First-principles data

Q: What does PBE give for rhombohedral V2Nb2MoC5 in R-3m?
A: The volume is 10.2 Å³/atom.

Task: estimate the SevenNet-0 (machine-learned potential) result for tetragonal CrMoO6 in P4212.
Answer: volume 14.8 Å³/atom

Task: estimate the PET-OMat-S+D3(BJ) (machine-learned potential) result for ZrTi2VO8 in Cm.
Answer: volume 12.7 Å³/atom

Measurements on BeSO4 (I-4) find a volume of 11.59 Å³/atom (diffraction).
Q: What does PBE give for cubic BeSO4 in F-43m?
A: The volume is 15.1 Å³/atom.